Computed values

[vdW-DF-C09] RbHgScF6 (P312), +2.4% uniaxial strain along [11-20]: cell volume per atom = 18.6 Å^3/atom
[DFT-r2SCAN] InSbF6 (C2/m), +2.25% shear strain between [100] and [010]: static k value = 9.7
[BEEF-vdW] SrMoO4 (Cmcm) (remark: doubtful: it includes the strain energy of another functional's geometry): E_f = -2.63 eV per atom [measured: SrMoO4 (I41/a): formation enthalpy = -1549 kJ/mol (298 K, Kubaschewski's thermochemical tables)]
[PET-OMat-S (machine-learned potential)] Cu2TlAlS4 (I-42m) (remark: without LO-TO splitting): ω_max(Γ) = 432 cm⁻¹
[DFT-HSE06] PtAl3 (P21/m): calculated band gap Eg = 0.00 eV
[SevenNet-0 (machine-learned potential)] MgTi2Mo (P4/mmm) (remark: doubtful: it relaxed to a cell whose proportions differ from the given one's by over 8%): C44 = 24.83 GPa, isotropic Poisson ratio (VRH) = 0.382, isotropic aggregate VP = 4.963 km/s, aggregate shear-wave velocity VS = 2.171 km/s, ΘD (elastic) = 278.0 K
[DFT-PBEsol] Mg2BeSTe2 (Imm2): ΘD (elastic) = 234.1 K
[DFT-PBEsol] Ba3MgO (Pm-3m): lattice parameter along the a axis = 5.496 angstrom, density ρ = 4.525 g/cc, mean distance to the closest neighbouring atom = 2.975 angstrom
[rVV10] BaIr2Sb2 (I4/mmm): mean density of states in a window of roughly ±0.2 eV centred on EF = 0.562 states/eV per atom
[BEEF-vdW] In3AlSb2As2 (R3m), +1.2% biaxial strain in the (0001) plane: mean density of states in a window of roughly ±0.2 eV centred on EF = 0.048 states/eV per atom, E_strain = 2.436 meV/atom, direction-averaged in-plane stress σip (positive for tension) = 1.002 GPa
[DFT-PBEsol] CsMgAgS2 (Cmme), -1.5% biaxial strain in the (010) plane: E_strain = 1.889 meV/atom, direction-averaged in-plane stress σip (positive for tension) = -0.783 GPa
[DFT-HSE06] KAgZrF6 (P312): calculated direct gap Eg,dir = 5.441 eV
[PET-OMat-S (machine-learned potential)] TaNi (P21/m): lowest optical-branch frequency at the BZ center (negative for an imaginary mode) = 91.77 cm⁻¹
[DFT-PBEsol] Sr2Au (Pnnm): lowest optical-branch frequency at the BZ center (negative for an imaginary mode) = 39.33 cm⁻¹
[DFT-PBEsol] Hf2W3Pt (R-3m): C33 = 412.6 GPa, C44 = 77.50 GPa, isotropic Poisson ratio (VRH) = 0.327, isotropic aggregate VP = 4.542 km/s, aggregate shear-wave velocity VS = 2.303 km/s, ΘD (elastic) = 295.7 K
[HSE06+D3] cinnabar (mercury(II) sulfide), +0.75% shear strain between [0001] and [1-100] (remark: without LO-TO splitting): ω_max(Γ) = 359 cm⁻¹ [measured: unstrained HgS (P3121): highest zone-centre phonon = 342 cm⁻¹ (Raman and infrared spectroscopy)]
[SevenNet-l3i5 (machine-learned potential)] Cu2TlAlSe2S2 (P1): arithmetic mean of the Voigt and Reuss shear moduli = 19.53 GPa, Young's modulus (Voigt–Reuss–Hill average) = 53.06 GPa, maximum phonon frequency at Γ (simulation cell) = 394.6 cm⁻¹, formation energy referenced to the I-4 phases of Cu2TlAlSe4 and Cu2TlAlS4 = -0.747 meV/atom, isotropic Poisson ratio (VRH) = 0.359, isotropic aggregate VP = 4.057 km/s
[DFT-r2SCAN] InTaO4 (Cmmm), +3% shear strain between [010] and [100]: mean distance to the closest neighbouring atom = 2.004 angstrom, shortest In–neighbor distance in the first coordination shell = 2.119 angstrom, longest In–neighbour distance in the first coordination sphere = 2.225 angstrom
[MGGAC] Ga2Al2BAs5 (R3m): me* = 0.16 m₀
[DFT-PBEsol] KRbI2O6 (Pm): direction-averaged hole mass mh (harmonic mean) = 0.524 m₀, maximum phonon frequency at Γ (simulation cell) = 763.5 cm⁻¹
[DFT-r2SCAN] Cd2MgSeTe2 (P3m1): me* = 0.12 m₀
[DFT-PBEsol] AgVF6 (C2/m), +2% uniaxial strain along [010], other dimensions held: E_strain = 0.501 meV/atom, stress along the uniaxial loading direction (positive for tension) = 0.505 GPa
[HISS] In4GaSb5 (R3m) (remark: doubtful): calculated band gap Eg = 0.38 eV [measured: Ga0.2In0.8Sb (alloy, F-43m): band gap = 0.23 eV (polycrystal, 300 K, electrical and optical)]
[DFT-r2SCAN] Ag2IrNiCu2Al2 (P-4m2): E_f = -0.13 eV per atom
[DFT-PBEsol] SrYCuSe3 (Cmcm): cell volume per atom = 23.5 Å^3/atom
[DFT-HSE06] Zr2NbN (P63/mmc): cell volume per atom = 16.7 Å^3/atom
[PBEsol+U] MnSnF6 (Fm-3m) (remark: not the ground state): magnetic moment = 0.62 Bohr magnetons per atom
[OFR2] ZrW2Mo2C5 (P3m1): E_f = -0.22 eV per atom
[DFT-r2SCAN] Ca3FeCu2O6 (C2/m): lowest optical-branch frequency at the BZ center (negative for an imaginary mode) = 114.4 cm⁻¹
[DFT-PBEsol] NiCu2Sn2 (P-6m2): cell volume per atom = 16.0 Å^3/atom
[DFT-PBEsol] L12 PdCu3 (Pm-3m): bulk resistivity at room temperature = 2.7 μΩ cm
[DFT (LDA)] VNi2Ag (P4/mmm): mean density of states in a window of roughly ±0.2 eV centred on EF = 0.996 states/eV per atom